First-principles data

TaMo6Cr [No. 12], ordered, space group Cmmm by GGA-PBEsol => theoretical bandgap 0.00 eV
In3Al2P2N2As [Pm], +3% uniaxial strain along [001] by r²SCAN => strain energy per atom 7.759 meV atom⁻¹, longitudinal stress in uniaxial tension (+) or compression (−) 4.274 GPa
YNbSe4 [C2/c] by MACE-MPA-0 (machine-learned potential) => enthalpy of formation -1.06 eV/atom
NbAu4 [No. 139] by HSE => theoretical bandgap 0.00 eV
TiFe3Al2 [No. 123], biaxial ε∥ = -2.4%, (001) plane by MS2 => net magnetic moment μ 0.13 μB per atom
HfZrI4Cl2 [C2], +2% biaxial strain in the (001) plane by DFT-LDA => mean atomic volume 33.4 Å^3/atom
BaMn2Ge2 [No. 139], biaxial ε∥ = +2%, (001) plane by DFT-LDA => net magnetic moment μ 0.77 μB per atom
Rb2Al2Se3S [No. 6] by TPSSh => strong-absorption onset (α = 10 μm⁻¹) 4.905 eV, optical reflectance for 589 nm light 11.28 %, n(589 nm) 2.011, k (589 nm) 0.000, n(193 nm) 2.658, k (193 nm) 1.244
Mg6SeS2Te3 [No. 157], +1% biaxial (0001) strain at constant perpendicular cell length by r2SCAN0 => theoretical bandgap 3.45 eV
TiMnCo2 [No. 123] by r²SCAN (remark: doubtful) => electronic DOS in a window of about ±0.2 eV centered on the Fermi energy 0.239 states/eV per atom, Fermi velocity averaged over the Fermi surface 4.506 10⁵ m/s, spin polarisation in the vicinity of the Fermi level 65.14 %, largest local spin magnetic moment μ_spin 3.322 μ_B
SnGe2SeTe2 [P-3m1], +3% biaxial strain in the (11-20) plane by r²SCAN => strain along the (11-20) plane normal -1.670 %
GdCoC2 [No. 9] by SevenNet-l3i5 (machine-learned potential) => enthalpy of formation -0.41 eV/atom
PbSn4Te5 [No. 12] by HSE03 => theoretical bandgap 0.31 eV
B20 ruthenium monosilicide by MACE-MPA-0 (machine-learned potential) => mean atomic volume 13.2 Å^3/atom
Ti4Al2CN [No. 162], under 20 GPa pressure by r²SCAN => mean atomic volume 12.1 Å^3/atom
triuranium silicide [No. 221] by r²SCAN => mean atomic volume 19.1 Å^3/atom [experimental value: volume 20.52 Å³/atom (diffraction)]
Pb2SnTiO6 [No. 123] by HSE => theoretical bandgap 3.05 eV
SnPtNi6 [No. 123] by MACE-MPA-0 (machine-learned potential) => bulk elastic modulus 188 GPa
MnCoPd2Fe8 [No. 107] by GGA-PBEsol => electronic DOS in a window of about ±0.4 eV centered on the Fermi energy 1.012 states/eV per atom, spin polarisation in the vicinity of the Fermi level -6.16 %, largest local spin magnetic moment μ_spin 3.311 μ_B
normal spinel iron orthotitanate by optB88-vdW => net magnetic moment μ 1.14 μB per atom [experimental value: saturation moment per atom 0.0514 μB (spinel)]
Zr6CrSb2 [No. 189], uniaxial strain ∥ [1-100]: -0.5% by r²SCAN => unit-cell edge length a 7.765 Å, unit-cell parameter c 3.695 Å, ρ 7.224 g/cm^3, average nearest-neighbour interatomic distance 2.835 Å, smallest first-neighbour distance of chromium 2.607 Å, largest Cr–ligand distance in the first coordination shell 2.633 Å
WMoAuAl5 [Pmm2] by DFT-LDA => enthalpy of formation -0.28 eV/atom
BaLi4P2 [No. 166] by DFT-LDA (remark: doubtful: it includes the strain energy of another functional's geometry) => enthalpy of formation -0.88 eV/atom
BaSrScNbO6 [No. 146] by HSE (remark: doubtful: two programs disagree under PBEsol) => harmonic average of the effective mass of holes over crystal directions 2.272 m_e